Compound	Symmetry	Case	Functional	Remark	Result	measured
ordered Ta0.5Nb0.5Ru3	P4/mmm	-	BEEF-vdW	-	density of states within about 0.2 eV of the Fermi energy 1.209 states/eV per atom	-
B3 beryllium selenide	-	at 10 GPa	DSH	-	theoretical Eg (direct) 6.586 eV	BeSe (zincblende, F-43m) at ambient pressure: smallest direct gap 5.5 eV (direct gap at zone centre)
Ag2MnS3SeSi	Cm	-	LAK	-	magnetic moment per atom 0.62 μB per atom	-
cesium hexafluoroosmate(V)	R-3m	+1.2% shear strain between [1-100] and [11-20]	MACE-MPA-0 (machine-learned potential)	-	strain energy per atom 0.074 meV/atom; shearing stress (τ) 0.093 GPa	-
MgSi2SrZn	I-4m2	-	DFT-HSE06	-	single-crystal elastic constant C33 124.4 GPa; single-crystal elastic constant C44 51.05 GPa; νH 0.199; longitudinal acoustic velocity (polycrystalline average) 5.718 km/s; transverse wave speed cT in a polycrystalline solid 3.504 km/s; ΘD (elastic) 418.5 K	-
Hf3TiGe2	Fmm2	-	DFT-PBEsol	-	density of states within about 0.2 eV of the Fermi energy 0.432 states/eV per atom	-
Au8NbV	Cmmm	-	SCAN+rVV10	-	magnetic moment per atom 0.10 μB per atom	-
CuF6GaLi2	C2/m	-	PBEsol+D3(BJ)	doubtful: the cell is unstable against strain in DFT	bulk modulus 50 GPa	-
AsCd2Ge2P3	C2	-	DFT-PBEsol	-	theoretical Eg (direct) 0.521 eV	-
Co5Ta3	Cmmm	-	DFT-PBEsol	-	transverse wave speed cT in a polycrystalline solid 2.279 km/s; ΘD (elastic) 327.6 K	-
calcite-type InBO3	R-3c	-	DFT-r2SCAN	-	theoretical E_gap 3.57 eV	band gap 5.4 eV (powder)
As2B2In3P3	Imm2	-	r2SCAN+rVV10	doubtful: the gap is so narrow that the bands may be inverted	hole conductivity effective mass (directional harmonic mean) 0.129 m_e	-
AlAs3Ga3P	Pmm2	-0.75% uniaxial strain along [010]	PBEsol+D3	-	V/N 22.1 Å³ per atom	-
GeNi6Si2	P-6	-	HISS+SOC	-	density of states within about 0.2 eV of the Fermi energy 0.203 states/eV per atom	-
Ge2HfTi2V	P-4m2	-	PET-MAD-S 1.6 (machine-learned potential)	-	V/N 16.7 Å³ per atom	-
AgAl3As2Se2	P-4m2	-	SevenNet-l3i5 (machine-learned potential)	-	ΔHf -0.54 eV per atom	-
niobium monoselenide	P-6m2	-	PBEsol+DMFT	-	largest screened d-shell local moment in the paramagnetic phase 0.139 μ_B; largest instantaneous d-electron local moment 1.752 μ_B; m*/m_band 1.150	-
As6Ga5In3P2	R3m	-	DFT-HSE06	-	theoretical E_gap 0.65 eV	-
ordered Sn0.5Ge0.125Si0.375	R3m	+4.5% shear strain between [1-100] and [0001]	DFT-PBEsol	without LO-TO splitting	highest-frequency Γ mode without LO–TO splitting 432 cm^-1	-
C15 Ir2Y	-	-	rMS-RPBEl	-	density of states within about 0.2 eV of the Fermi energy 0.694 states/eV per atom	-
Ga3BP4	P-4m2	-	DFT-HSE06	-	theoretical E_gap 1.40 eV	-
RuCuAl	Cmcm	-	DFT-r2SCAN	-	ΔHf -0.20 eV per atom	-
2H-silicon carbide	-	+2.4% uniaxial strain along [1-100]	DFT (LDA)	-	strain energy per atom 8.698 meV/atom; longitudinal stress in uniaxial tension (+) or compression (−) 11.43 GPa	-
AgInSn	R-3m	-	DFT-PBEsol	-	V/N 23.9 Å³ per atom	-